Hf2Te (I4/mmm) by PET-OMat-S (machine-learned potential) => volume 22 Å³/atom
RhSi2 (I4/mcm) by SevenNet-l3i5 (machine-learned potential) => volume 14 Å³/atom
Ga2InB2P5 (R3m), at p = 1.5 GPa by r²SCAN => volume 17 Å³/atom
Al3Cu4Hf (P4/mmm) by r²SCAN => volume 14 Å³/atom
AlNi4Co2Ge5 (I4/mmm) by PBEsol => volume 12 Å³/atom
AlSbO2 (C2/m) by PBEsol => volume 13 Å³/atom
CaLaIr (P3m1) by r²SCAN => volume 33 Å³/atom
Ti2SrBaO6 (Fm-3m) by HSE06 => volume 12 Å³/atom
MnP-type PtGe (Pnma) by mBEEF => volume 16 Å³/atom [lab value: volume 16.08 Å³/atom (diffraction)]
CdMgSTe (P3m1) by PET-OMAD-S (machine-learned potential) => volume 28 Å³/atom
Ti3C2 (R-3c) by PBEsol => volume 12 Å³/atom
SnHf3O8 (I-42m) by r2SCAN+rVV10 => volume 11 Å³/atom